DFT results

Calculations on monoclinic Sc2Zr2O7 in C2/m with HSE06 yield a volume of 15 A^3/atom.

Calculations on the (100) surface plane of α-TeO2 (12.1 Å thick layer) with LDA yield a calculated energy band gap of 2.9 eV. In experiments on bulk TeO2 (α, P41212), the optical gap is 3.75 eV.

Calculations on rhombohedral Ga7Te10 in R32 with SevenNet-0 (machine-learned potential) yield an enthalpy of formation of -0.4 eV atom⁻¹. In the lab, it shows a formation enthalpy of -958 kJ/mol (relying on a tabulated enthalpy of Ga₂Te₃, at 298 K, by the electromotive force method).

With r2SCAN, we obtain for a neutral vacant Sn site in monoclinic Ag2SnBiTe4 in P2/m (calculated in a cell of 32 atoms) a mean radial displacement of the defect's first coordination shell (positive outward) of 0.167 Å and a displacement d_max of the most displaced host atom of 0.250 Å.

With PBEsol, we obtain for tetragonal Pu2SOF2 in P-4m2 a total magnetic moment per atom of 1.7 μ_B/atom.

With r2SCAN, we obtain for the (100) surface plane of orthorhombic PbO2 in Pnma (12.2 Å thick layer) a conduction band minimum below the vacuum level of 7.1 eV.

With r²SCAN+D3(BJ)-ATM, we obtain for Sr incorporated on the Zr sublattice (8-fold site) in tetragonal Zr3GeO8 in I-42m (1/6 substitution) a substitution energy of 7.5 eV.

Calculations on the (101) surface plane of tetragonal PtAl4Ge in P4/mmm (6.9 Å thick layer) with PBEsol yield an E_vac − E_F of 3.9 eV.

With r2SCAN, we obtain for Ge11Si in P31m a lattice parameter a of 6.892 Å and a lattice constant c of 6.575 Å.

With HSE06, we obtain for Nb incorporated on the W sublattice in orthorhombic WO3 in Pbcm (1/8 substitution) (remark: doubtful: the cell isn't fully relaxed) a calculated largest gap near E_F of 2.847 eV and a calculated highest occupied to lowest unoccupied eigenvalue gap of 0.000 eV. Experimentally, undoped WO3 (P21/c) has a band gap of 2.7 eV (indirect).

With OFR2, we obtain for rhombohedral Ag2B2MnO6 in R-3 a highest spin magnetic moment among all atomic sites of 2.722 Bohr magnetons.

With v2-sregTM, we obtain for RhAg8 in I4/mmm a N(E) within ~0.4 eV of E_F of 0.439 states/eV per atom.

Calculations on Hf incorporated on the Mn sublattice in Heusler Co2MnGa in Fm-3m (doped with 25% hafnium) with PBEsol yield a N(E) within ~0.4 eV of E_F of 0.573 states/eV per atom, a spin polarization near the Fermi level of 57.82 %, a M_tot per cell of 13.18 Bohr magnetons and a highest spin magnetic moment among all atomic sites of 2.778 Bohr magnetons.

Calculations on cubic CmPd3 in Pm-3m with v2-sregTM (remark: not the ground state) yield a total magnetic moment per atom of 1.8 μ_B/atom.

Calculations on the (100) surface plane of tetragonal In3Al2AsSb4 in I-4m2 (8.9 Å thick layer) with SCAN+rVV10 yield a conduction band minimum below the vacuum level of 4.1 eV.

With HSE06, we obtain for MgHg2STe2 in P1 a calculated energy band gap of 0.9 eV.